DFT results

| compound | space group | lab value | theory | atomic volume [Å3/atom] |
|---|---|---|---|---|
| ordered Mn₂Ga₀.₅Al₂.₅ | C2/m, No. 12 | - | MACE-MPA-0 (machine-learned potential) | 14.8 |
| SrGeS3 | Pm-3m | - | SevenNet-l3i5 (machine-learned potential) | 22.7 |
| ordered Hf₀.₇₅Ti₀.₂₅Se₂ | P2/m, No. 10 | - | r²SCAN+D3(BJ) | 24.4 |
| inverse perovskite OSnSr₃ | - | - | AM05 | 26.8 |
| C₈CrTa₈V | P4/m, No. 83 | - | DFT (PBEsol) | 11.5 |
| AlMo₂Nb₂W | Cm, No. 8 | - | DFT (r2SCAN) | 16.4 |
| BaGePbSr | C2, No. 5 | - | DFT (PBEsol) | 33.9 |
| Ba₃Bi₈CaMg₄ | I4mm, No. 107 | - | optPBE-vdW | 34.1 |
| Nb₂Se | C2/m, No. 12 | volume 18.51 Å³/atom (diffraction) | DFT (PBEsol) | 18.2 |
| GeO₆SnTa₂ | C2, No. 5 | - | mBEEF | 16.3 |
| AgRh3NiPt4 | Fmm2 | - | DFT (PBEsol) | 14.2 |
| ordered Sn₀.₄Ge₀.₆Te | Cm, No. 8 | - | PET-MAD-S 1.6 (machine-learned potential) | 30.0 |
| Au₄Hf₃In₂Zr | Amm2, No. 38 | - | DFT (PBEsol) | 19.6 |
| VWAsP | Pmn21 | - | r²SCAN+D3(BJ)-ATM | 14.7 |
| AsB₂InP₂ | Pmm2, No. 25 | - | DFT (r2SCAN) | 16.3 |
| CdHgZn3Se5 | Imm2 | - | SevenNet-l3i5 (machine-learned potential) | 26.2 |
| Co5Pt4Ni4 | I4/m | - | DFT (r2SCAN) | 12.3 |
| Al₁₀As₅P₃Sb₂ | Pm, No. 6 | - | PET-OMat-S (machine-learned potential) | 19.0 |
| rhombohedral potassium niobate | R3m, No. 160 | KNbO3 (P4mm): volume 12.98 Å³/atom (diffraction) | hybrid DFT (HSE06) | 12.9 |
| BaSrB2F10 | Imm2 | - | DFT (r2SCAN) | 12.9 |
| HgMg₂S₄Zn | I4̄2m, No. 121 | - | MACE-MPA-0 (machine-learned potential) | 23.3 |
| AlInN₆Sc₄ | Cmmm, No. 65 | - | PET-OMat-S+D3(BJ) (machine-learned potential) | 11.1 |
| CTiV | I4₁md, No. 109 | - | DFT (PBEsol) | 11.7 |
| Ag₁₀MgSc | Imm2, No. 44 | - | DFT (r2SCAN) | 17.7 |
| BaCaS2 | P63/mmc | - | PET-OMat-S (machine-learned potential) | 28.0 |
| YbMgSn | P-62m | - | SevenNet-l3i5 (machine-learned potential) | 26.7 |
| Ag₂AlY₃ | C2/m, No. 12 | - | DFT (r2SCAN) | 23.9 |
| MoNb₃ | P4/mmm, No. 123 | - | SOGGA | 16.7 |
| LaRh₂Ti₂ | I4/mmm, No. 139 | - | DFT (PBEsol) | 19.3 |
| Cd₃SSeTe₂Zn | Pm, No. 6 | - | Stillinger-Weber (force field) | 28.4 |
| AgAu₂RhSc₄ | R3̄m, No. 166 | - | DFT (PBEsol) | 18.3 |
| RuRhAl2 | Fm-3m | - | DFT (PBEsol) | 13.1 |